{"compound": "NaSbP2", "space_group": "Fd-3m", "method": "DFT (PBEsol)", "remark": "doubtful; without LO-TO splitting", "top optical phonon [cm⁻¹]": 348}
{"compound": "CoVSi", "space_group": "F-43m", "method": "DFT (PBE)", "bulk modulus [GPa]": 193}
{"compound": "Hg3Cd3SeTe5", "space_group": "P3m1", "method": "DFT-LDA", "calculated band gap [eV]": 0.00}
{"compound": "rubidium iron molybdate (RbFeMo2O8)", "space_group": "P-3m1", "method": "DFT-LDA", "largest spin moment on one atom [μB]": 0.885, "observed": "RbFeMo2O8 (P-3): ordered moment = 3.9 μB (for Fe, 2 K, neutron diffraction)"}
{"compound": "FeNa4O3", "space_group": "Cc", "system": "(001)-layered antiferromagnetic order", "method": "r2SCAN meta-GGA", "largest spin moment on one atom [μB]": 3.508, "energy relative to the ferromagnetic start [meV per Fe atom]": -12.24}
{"compound": "VFeBaF7", "space_group": "C2", "method": "PBE+U", "energy of formation [eV per atom]": -3.35}
{"compound": "AlInGa6Sb8", "space_group": "F-43m", "system": "+3% biaxial strain in the (110) plane", "method": "DFT (PBE)", "volume [Å³ per atom]": 32.2}
{"compound": "GaP", "space_group": "P63mc", "system": "on the lattice of GaAs", "method": "WC", "calculated smallest direct gap [eV]": 0.759, "observed": "GaP (P63mc): band gap = 2.19 eV (nanostructure, film, 10 K, photoluminescence excitation)"}
{"compound": "CuCo4Ru", "space_group": "C2/m", "system": "-1.2% axial strain in the [100] direction", "method": "MACE-MPA-0 (machine-learned potential)", "volume [Å³ per atom]": 11.6}
{"compound": "tantalum dioxychloride (TaO2Cl)", "space_group": "P4/mmm", "method": "revPBE", "remark": "doubtful", "hole mass (harmonic mean over directions) [m_e]": 1.886}
{"compound": "CsAuTe", "space_group": "Pmma", "system": "-1.2% biaxial strain in the (001) plane", "method": "DFT (PBEsol)", "remark": "without LO-TO splitting", "top optical phonon [cm⁻¹]": 201}
{"compound": "MgCaPI", "space_group": "R3m", "system": "lattice parameters set to CaMgPBr values", "method": "PBE+D3(BJ)", "mean distance to the nearest neighbour [Å]": 2.745, "mean distance from the I site to its 6 nearest neighbours [Å]": 3.154}